DFT results

## CaIn<sub>2</sub>S<sub>4</sub> (space group #97)
MACE-MPA-0 (machine-learned potential) results
lowest optical phonon frequency at Γ (imaginary shown as negative): -42.19 cm⁻¹

## TiPtSi (space group #186)
PBEsol results
average DOS within approximately ±0.2 eV of the Fermi level: 0.334 states/eV per atom
Hill shear modulus: 75.60 GPa
Young's modulus E in the Hill approximation: 198.5 GPa
energy relative to the Pnma phase: 91.54 meV/atom
isotropic Poisson ratio (VRH): 0.313
isotropic aggregate V<sub>P</sub>: 5.272 km/s

## Ba<sub>3</sub>Ga<sub>4</sub>Pb<sub>2</sub> (space group #12)
vdW-DF results
remark: doubtful: it includes the strain energy of another functional's geometry
formation energy per atom: -0.54 eV per atom

## Sn<sub>8</sub>Ge<sub>7</sub>Si (space group #156)
r2SCAN+D3(BJ) results
theoretical band gap: 0.00 eV

## SnPo (space group #216)
PET-MAD-S 1.6 (machine-learned potential) results
stiffness matrix element C11: 28.74 GPa
stiffness matrix element C12: 24.85 GPa
stiffness matrix element C44: -0.08 GPa

## AuCu<sub>2</sub>Al (space group #123)
HSE06 results
average DOS within approximately ±0.2 eV of the Fermi level: 0.236 states/eV per atom
average electron speed at the Fermi level: 13.64 10⁵ m/s

## alpha-B (space group #166), (11-20) in-plane biaxial strain of +0.8%
HSE06 results
theoretical band gap: 2.03 eV
experiment: unstrained B (phase not stated): band gap = 1.55 eV (298 K)

## C (space group C2/m)
vdW-DF2 results
average volume per atom: 6.3 Å³ per atom
experiment: C (Fd-3m): volume = 5.67 Å³/atom (323 K, diffraction)

## Cs<sub>2</sub>CdPb (space group #63)
SG4 results
bulk modulus B: 11 GPa

## C<sub>9</sub>H<sub>8</sub>INO<sub>2</sub>S (space group #2)
r2SCAN50+SOC results
theoretical min. direct gap: 6.177 eV

## Li<sub>2</sub>CuAsS<sub>4</sub> (space group #7)
PET-MAD-S 1.6 (machine-learned potential) results
Hill shear modulus: 19.34 GPa
Young's modulus E in the Hill approximation: 50.42 GPa
isotropic Poisson ratio (VRH): 0.304
isotropic aggregate V<sub>P</sub>: 4.817 km/s
transverse acoustic velocity v<sub>T</sub> in polycrystalline form: 2.558 km/s
Debye temperature derived from elastic moduli: 315.1 K

## Ir<sub>3</sub>Co (space group #139), +1% [001] uniaxial strain
OFR2 results
magnetic moment: 0.41 μB per atom

## Cu<sub>4</sub>Si (space group #87), -0.5% [110] uniaxial strain
PBEsol results
average DOS within approximately ±0.2 eV of the Fermi level: 0.259 states/eV per atom
strain-induced change in total energy: 0.154 meV/atom
σ<sub>uniaxial</sub> (tensile > 0): -0.723 GPa

## RbAlSbH (space group #186)
LDA results
formation energy per atom: -0.40 eV per atom

## NiSi<sub>2</sub> (space group #225)
LDA results
remark: without LO-TO splitting
highest-frequency Γ mode without LO–TO splitting: 335 cm⁻¹

## Ti<sub>2</sub>Al<sub>2</sub>C<sub>3</sub> (space group #12)
r2SCAN results
formation energy per atom: -0.47 eV per atom

## BiTe<sub>2</sub> (space group #12)
PBEsol results
average volume per atom: 32.2 Å³ per atom

## Ge<sub>3</sub>Cl<sub>8</sub> (space group #219), at 2 GPa
rVV10 results
hole conductivity effective mass (directional harmonic mean): 4.671 m0

## ZnTe (space group #181), (10-10) in-plane biaxial strain of -2%
r2SCAN results
average volume per atom: 25.3 Å³ per atom
experiment: unstrained ZnTe (F-43m): volume = 28.22 Å³/atom (diffraction)

## Mg3CuTi4N8 (space group P1)
r2SCAN results
average volume per atom: 11.3 Å³ per atom

## V<sub>7</sub>Rh (space group #139)
LDA results
average DOS within approximately ±0.2 eV of the Fermi level: 0.866 states/eV per atom

## Hf<sub>3</sub>ZrO<sub>8</sub> (space group #6)
HSE06+BSE results
RI at 589 nm (incl. excitons): 2.355

## Zn<sub>4</sub>O<sub>3</sub>S (space group #121), -0.8% [110] uniaxial strain
optB88-vdW results
electron effective mass m*: 0.15 m0

## NaTlAu<sub>2</sub>I<sub>4</sub> (space group #23)
r2SCAN results
formation energy per atom: -0.71 eV per atom